Computed values

compound; symmetry; case; method; remark; result; experimental value
Ag2SnGeTe4; #42; neutral Sn vacancy, 32-atom cell; DFT-r2SCAN; -; "average outward movement of the atoms coordinating the defect site -0.138 Å; largest host-atom relaxation distance 0.221 Å"; -
TaIr; Pmma; Mo substituting for Ir (site 2 of 2), 1 in 12; SCAN+rVV10; doubtful: the cell, or its vacuum, may be too small for this result; N(E) within ~0.4 eV of EF 0.671 states/eV per atom; -
RhNbO4; -; (001)-oriented film, about 13 Å thick (on the ordered crystal's own axes); DFT-HSE06; -; CBM depth below vacuum 5.11 eV; -
NaF3; #166; -; DFT-HSE06; -; "lattice parameter along the a axis 3.665 Å; c-axis lattice parameter 15.94 Å; calculated density 2.149 g cm⁻³; average nearest-neighbor distance ⟨dNN⟩ 1.839 Å; separation of the closest pair of atoms 1.675 Å"; -
Au3Cu; #166; (11-20) surface, 8.5 Å film; EAM (force field); -; γ_surf 1.53 J/m²; -
MgZn5SeTe5; #1; substitutional Bi on the Zn site (site 1 of 5), 1 in 10; DFT-r2SCAN; -; energy of substitution 2.39 eV; -
Sc3Cu2Ga9; Immm; -; DFT-HSE06; -; formation energy -0.44 eV atom⁻¹; -
SrLa4Se5; #139; (110) surface, 12.1 Å film; DFT-r2SCAN; -; γ_surf 0.55 J/m²; -
BeSe; -; substitutional As on the Se site in a sheet, 3.12% As; DFT-HSE06; doubtful; WF 5.95 eV; -
AgCuIn2Se4; #121; (100) surface, 14.8 Å film; DFT-PBEsol; -; computed band gap 0.21 eV; AgCuIn2Se4 (alloy, I-42d): band gap = 1.09 eV (film, 300 K, optical transmission)
AuAsTe; #12; (100) surface, 5.7 Å film; DFT-HSE06; doubtful: this k-mesh is coarse for a metal; CBM depth below vacuum 3.69 eV; -
CuAuO2; #194; (10-10) surface, 12.9 Å film; optPBE-vdW; -; "N(E) within ~0.2 eV of EF 0.827 states/eV per atom; spin polarization near the Fermi level 2.30 %; largest local spin magnetic moment μ_spin 0.421 μB"; -
LaTaN2O; #26; substitutional Si on the N site (6-fold site), 1 in 16; DFT-PBEsol; -; "total magnetic moment per cell 1 μB; largest local spin magnetic moment μ_spin 0.230 μB"; -
TaCo2Cu; #123; neutral Cu antisite on the Co site, 32-atom cell; DFT-r2SCAN; -; "average outward movement of the atoms coordinating the defect site 0.018 Å; largest host-atom relaxation distance 0.069 Å"; -
Hf2ZrTiN4; #123; -; optB86b-vdW+U; -; N(E) within ~0.4 eV of EF 0.377 states/eV per atom; -
MnPS3; #12; substitutional Sn on the Mn site, 1 in 6; r2SCAN+rVV10; -; "lattice parameter along the a axis 6.120 Å; lattice parameter b 10.62 Å; c-axis lattice parameter 6.809 Å; average distance from the dopant site to its 6 nearest neighbors 2.847 Å; change in cell volume per atom 3.771 %"; -
Fe3Ni4; Immm; -; PET-OMat-S (machine-learned potential); -; formation energy -0.06 eV atom⁻¹; -
HgZn2SSe2; I-4m2; (100) surface, 6.0 Å film; AM05; -; CBM depth below vacuum 3.76 eV; -
Zr2N2Se; #194; substitutional P on the N site, 1 in 16; DFT-HSE06; doubtful: it includes the strain energy of another functional's geometry; energy of substitution 4.01 eV; -
RbSbS2; #2; -; DFT-HSE06; -; "lattice parameter along the a axis 6.674 Å; lattice parameter b 6.626 Å; c-axis lattice parameter 12.20 Å; calculated density 3.594 g cm⁻³; average nearest-neighbor distance ⟨dNN⟩ 2.640 Å; separation of the closest pair of atoms 2.391 Å"; a = 6.473, b = 6.473 Å (experimental cell quoted from the ICSD, on the paper's own axes)
CdSn3Se4; #166; (10-10) surface, 6.0 Å film; HISS; -; computed minimum direct energy gap 0.641 eV; -
Ag5In2Sn2; #2; (010) surface, 10.2 Å film; HISS; -; computed band gap 0.00 eV; -
Fe3Co3Ni2; #69; -; N12; -; magnetization M 1.66 μB/atom; -
K2MnCl6; #225; -; DFT-PBEsol; -; largest local spin magnetic moment μ_spin 2.724 μB; -
Y2ScAg; P4/mmm; -; DFT-r2SCAN; -; formation energy -0.11 eV atom⁻¹; -
BaPd2GeAs; #139; -; r2SCAN+rVV10; -; formation energy -0.80 eV atom⁻¹; -
MnIn2GeO6; #146; -; DFT-HSE06; doubtful; computed largest eigenvalue gap in the neighborhood of the Fermi level 1.826 eV; -
Sn3PtS8; #166; -; HSE06+D3; -; volume per atom 22.7 A^3/atom; -
InAlBP3; #44; -; HSEsol; -; computed minimum direct energy gap 1.148 eV; -
Ba2SiSe4; #11; substitutional Ge on the Si site, 1 in 4; r2SCAN+rVV10; -; energy of substitution 0.81 eV; -
SnGeSe2; -; neutral Sn vacancy (site 2 of 2) in a sheet, 32-atom cell, from the pure elements; DFT-HSE06; doubtful: it includes the strain energy of another functional's geometry; E_form 1.45 eV; -
Sc6TeS4; #12; -; DFT-PBEsol; -; B0 90 GPa; -